Calculated properties

Crystal & Space group & System & Method & Remark & Result & observed \\
\hline
CaPb$_2$Hf$_3$O$_9$ & Cmmm & under 4.5 GPa pressure & PBEsol & - & volume 13.4 Å³/atom & - \\
B1 yttrium mononitride & - & biaxially strained by -1.5% in the (111) plane, cell otherwise fixed & PBEsol & - & E(ε) − E(0) 9.214 meV/atom; direction-averaged in-plane stress σ$_{ip}$ (positive for tension) -6.802 GPa & - \\
ScCuGa$_2$ & Cmcm & - & PBEsol & - & B$_0$ 106 GPa & - \\
AlInS$_3$ & R3m & - & TASK & - & directional harmonic mean hole mass ⟨1/m$_h$*⟩⁻¹ 0.761 m₀ & - \\
LiGeBiSe3 & Pm & - & HSE06 & - & calculated E$_g$ 0.51 eV & - \\
Pt$_3$S$_2$Te$_2$Se$_2$ & - & 2D form, biaxially strained in plane by +1% & PET-OMAD-S+D3(BJ) (machine-learned potential) & - & E(ε) − E(0) 1.620 meV/atom; average in-plane stress σ$_{2D}$ (+ tensile, − compressive) 0.663 N/m & - \\
BaCa3S4 & P4/mmm & - & PBEsol & - & volume 25.2 Å³/atom & - \\
GaAl$_2$BP$_4$ & Imm2 & - & LDA & - & N(E) within ~0.2 eV of E$_F$ 0.254 states/eV per atom & - \\
K5Br4I & C2/m & - & PET-MAD-S 1.6 (machine-learned potential) & - & B$_0$ 14 GPa & - \\
LaNaK$_{2}$F$_{6}$ & P4/mbm & - & PBEsol & - & configurational energy (I4/m ordering taken as zero) 35.52 meV/atom & - \\
CaTiSeO$_6$ & P$\bar{3}$1c & - & Hartree-Fock & doubtful: it includes the strain energy of another functional's geometry & configurational energy (P312 ordering taken as zero) -4.140 meV/atom & - \\
V$_2$Ni$_3$Pd$_3$ & Fmmm & in the V$_2$Pd$_3$Au$_3$ lattice & r²SCAN & doubtful & magnetic moment per atom 0.35 μ_B/atom & - \\
Ti$_7$CoCu$_8$ & Pmm2 & -3% strain applied along the [001] axis & PBEsol & - & N(E) within ~0.4 eV of E$_F$ 0.692 states/eV per atom; E(ε) − E(0) 4.304 meV/atom; σ$_{uniaxial}$ (tensile > 0) -3.286 GPa & - \\
NbHfPb$_{2}$O$_{6}$ & Fm$\bar{3}$m & - & OFR2 & - & N(E) within ~0.2 eV of E$_F$ 0.432 states/eV per atom & - \\
Sn$_5$GeSi$_4$ & Cm & - & MACE-MPA-0 (machine-learned potential) & - & volume 27.5 Å³/atom & - \\
Mg$_4$CdHgBe$_2$Se$_8$ & Pm & - & PBEsol & - & E$_{form}$ -0.82 eV atom⁻¹ & - \\
TeAsBr & P3m1 & - & PBEsol+D3(BJ) & without LO-TO splitting & ω$_{max}$(Γ) 240 cm⁻¹ & - \\
B$_3$N & Cmmm & - & HSE12s & - & calculated E$_g$ 0.00 eV & - \\
cesium hexafluorouranate(V) (CsUF$_6$) & R$\bar{3}$ & - & SOGGA & - & magnetic moment per atom 0.12 μ_B/atom & - \\
MnNi$_7$ & Im$\bar{3}$m & - & PBEsol & without LO-TO splitting & ω$_{max}$(Γ) 300 cm⁻¹ & - \\
Sn$_4$Pb$_2$S$_3$Te$_3$ & Pm & - & r²SCAN & - & calculated E$_g$ 0.21 eV & - \\
C3GeSi10 & R3m & - & SevenNet-l3i5 (machine-learned potential) & - & C44 52.02 GPa; polycrystalline Poisson's ratio ν (Hill average) 0.314; Vickers hardness predicted by an empirical model 7.032 GPa; longitudinal wave speed c$_L$ in a polycrystal 7.721 km/s; transverse sound velocity v$_t$ of the polycrystalline aggregate 4.019 km/s; θ$_D$^el 531.1 K & - \\
cadmium metasilicate (CdSiO$_3$) & R$\bar{3}$c & - & BLYP+D3(BJ) & - & calculated E$_g$ 2.50 eV & CdSiO3 (P21/c): band gap 5.1 eV (powder, 10 K, synchrotron UV-VUV luminescence excitation edge) \\
C$_6$H$_{10}$O$_3$ & P3$_2$ & under 4 GPa pressure & GW (G₀W₀@HSE06) & - & calculated E$_g$ 8.29 eV & - \\